| formula | symmetry | system | theory | result | experimental value |
|---|---|---|---|---|---|
| α-ZrNI | Pmmn, #59 | carriers: electrons | PBEsol, with the gap widened to HSE06's | optical dielectric constant ε_∞ with the gap opened to match HSE06 5.8; total (electronic + ionic) dielectric constant with the gap shifted to that of HSE06 16.1 | - |
| NbAg2SbO6 | R-3, #148 | - | r²SCAN | magnetic moment 0.00 μB/atom | - |
| Li2Ge4S9 | Imm2, #44 | - | r²SCAN+D4 | average volume per atom 21.8 Å3/atom | - |
| Al7GaN8 | Cm, #8 | - | HSE06 | average volume per atom 10.5 Å3/atom | - |
| MoTiC2 | R-3m, #166 | - | r²SCAN | G 219 GPa; Young's modulus 531 GPa | - |
| AlGaSi2As2 | P63mc, #186 | - | r²SCAN+rVV10 | bulk modulus B_0 81 GPa | - |
| VHf3 | P63/mmc, #194 | - | PBEsol | calculated density 12.39 g/cm^3; energy above the lowest-energy combination of other phases 183 meV/atom; Fermi-level density of states 0.92 per eV per atom | - |
| cubic Hf3N4 | - | - | r²SCAN | average volume per atom 10.8 Å3/atom | volume = 10.75 Å³/atom (diffraction) |
| Ta3FeBi2O12 | Pc, #7 | - | r²SCANh | computed minimum direct energy gap 3.27 eV; computed E_g^SOC 3.22 eV; calculated density 8.86 g/cm^3; energy above the lowest-energy combination of other phases 24 meV/atom | - |
| IrSCl | P63mc, #186 | - | HSE06 | computed electronic band gap 2.73 eV | - |
| Al2SbAs | I-42d | (211) surface | r²SCAN+rVV10 | surface formation energy 0.94 J m⁻² | - |
| LiSr4CeCd4As7 | R3m | temperature: 300 | HSE06 | component of the lattice thermal conductivity tensor along c at 300 K (DFT-HSE06, BTE) 1.36 W/mK | - |